Calculated properties

When high tridymite (SiO2) (uniaxially strained by +2.4% along [11-20]) is calculated with r²SCAN, the volume is 17.0 Å³/atom. Measurements on unstrained SiO2 (P63/mmc) find a volume of 15.23 Å³/atom (diffraction). We ran GFN1-xTB (tight binding) on ordered Sn0.5Ge0.5 (space group P6_3/mmc, no. 194) (remark: doubtful: it relaxed to a cell whose proportions differ from the given one's by over 8%) and found that its energy relative to the F222 structure is -67.41 meV/atom. We ran PET-MAD-S 1.6 (machine-learned potential) on InBPSb (space group P3m1, no. 156) and found that its elastic constant C44 is 27.91 GPa, its Poisson's ratio (Hill average) is 0.268, its Vickers hardness (empirical estimate) is 6.356 GPa, its longitudinal speed of sound in a polycrystal is 4.998 km/s, its transverse speed of sound in a polycrystal is 2.814 km/s and its elastic Debye temperature is 334.0 K. We ran MACE-MPA-0 (machine-learned potential) on YSc3O6 (space group R3, no. 146) and found that its energy of formation is -3.66 eV/atom.